Calculated properties

At the r2SCAN level, Co₂Pt₇ (P3̄1m) shows a D_calc of 18.76 g/cc, a decomposition energy (negative if stable) of 17 meV atom⁻¹, an atomization energy per atom of 5.57 eV atom⁻¹ and a total density of states (TDOS) at EF of 0.77 per eV per atom.

At the r2SCAN level, Sc₂Te₂Se (P6₃/mmc) shows a mean atomic volume of 28.6 Å3/atom.

According to r2SCAN, NaHf₂B₅ (R3̄m) has a bulk modulus B0 of 111 GPa.

According to r2SCAN, Sr₂InPaO₆ (P2₁/c) has a modulus of elasticity in shear of 60 GPa and a tensile modulus of 157 GPa.

According to DD-RSH-CAM with spin-orbit coupling, BiGaO3 (Cmc21) has a calculated DD-RSH-CAM minimum direct gap minus fundamental gap of 0.03 eV.

According to HSE06, BaGe₃SiO₉ (P3) has a heat of formation of -2.23 eV atom⁻¹.

At the HSEsol level, BPH (Cm) shows a calculated minimum direct band gap of 2.89 eV, a D_calc of 2.13 g/cc and a decomposition energy (negative if stable) of 49 meV atom⁻¹.

According to r2SCAN, interstitial H in ScMg5 (P3m1) has an Eb of one added H atom of 1.09 eV, a ΔV_rel(H_i) of 1.4 Å^3 and a H-induced change in net cell magnetic moment (one atom added) of 0.49 Bohr magnetons.

At the r2SCAN level, Hf₂NiSi₄SbTe (Cmmm) shows a heat of formation of -0.54 eV atom⁻¹.

At the r2SCAN+U level, the (010) surface plane of NaLa₂SbO₆ (P2₁/c) shows a specific surface energy of 1.14 J/m2.

According to r2SCAN, the (001) surface plane of Mg₂WMoN₄ (Pmmn) has a specific surface energy of 2.52 J/m2.

At the r2SCAN level, the (010) surface plane of RuIrSn₈ (C222) (slab: large) shows a ΔE_H* (r2SCAN) of 0.11 eV, a CO adsorption energy (r2SCAN) of -0.42 eV and an atomic hydrogen adsorption energy minus CO adsorption energy from the r²SCAN meta-GGA of 0.53 eV.

At the r2SCAN level, the point defect Va_N⁰ in CoMn₃Mo₂N₆ (R3m) (N-rich) shows a formation energy of 0.60 eV.

According to r2SCAN, Nd₇ThRu₈O₂₄ (Pmm2) has a bulk modulus B0 of 214 GPa.

According to r2SCAN, the (001) surface of LuMg2Rh2 (I4/mmm) has a specific surface energy of 0.61 J/m2.

According to HSEsol, Zn2Al2Te5 (P21) has a mean atomic volume of 29.5 Å3/atom.

At the r2SCANh level, PdTi15Sn4O40 (P-1) shows a mean atomic volume of 10.7 Å3/atom.

According to r2SCAN, Ta₂₁Se₄S₃ (C2/m) has a modulus of elasticity in shear of 63 GPa and a tensile modulus of 161 GPa.

According to r2SCAN, columbite-type MgV₂O₆ has a heat of formation of -2.65 eV atom⁻¹. In the lab, MgV2O6 (C2/m) shows a formation enthalpy of -2200 kJ/mol (298 K, Kubaschewski's thermochemical tables).

According to r2SCAN, Mg₃ZnSc₈Se₁₆ (P4̄m2) has a mean atomic volume of 24.6 Å3/atom.

At the HSE06 level, cubic perovskite CsMgCl3 (Pm-3m) shows a calculated band gap of 5.63 eV. In the lab, CsMgCl3 (P63/mmc) shows a band gap of 8.5 eV.

At the r2SCAN level, TaWTcC₂N (Amm2) shows a mean atomic volume of 10.3 Å3/atom.

According to HSE06, VOF3 (Imm2) has a calculated band gap of 4.81 eV.

According to HSEsol, In3GaO6 (R-3) has a net magnetic moment μ of 0.00 μB per atom.

At the r2SCAN level, the (111) surface of HfMo7 (C2/m) shows a specific surface energy of 3.13 J/m2.

At the band alignment (HSE06, as a correction to r2SCAN) level, the (111) surface plane of Sr(IO₃)₂ (Pa3̄) (against: SiC) (remark: about 2.1 eV more on a face of like energy) shows a ΔEc vs cubic SiC (HSE06) of 2.31 eV.

According to r2SCAN+rVV10, NiPt₂S₆ (P3̄1m) has a modulus of elasticity in shear of 31 GPa and a tensile modulus of 75 GPa.

At the r2SCAN level, Ca₆Mg₂₀In₃ (R3̄m) shows a bulk modulus B0 of 35 GPa.

According to r2SCAN+rVV10, CsAgZrS3 (Cmcm) has a heat of formation of -1.38 eV atom⁻¹.

At the r2SCAN level, the (110) surface of CaCu5V2O12 (C2) shows a specific surface energy of 0.78 J/m2.

At the band alignment in G0W0 (on r2SCAN's bands) level, the (0001) surface plane of In₃Ga₄O₉(AsO₄) (R3̄) shows a quasiparticle ionisation energy (IE) from G_0W_0 of 11.03 eV and a G0W0 electron affinity of the most stable surface of 7.71 eV.

According to r2SCAN+rVV10, the (331) surface plane of ScRu₂Sb (Fm3̄m) has a vacuum work function of 3.86 eV.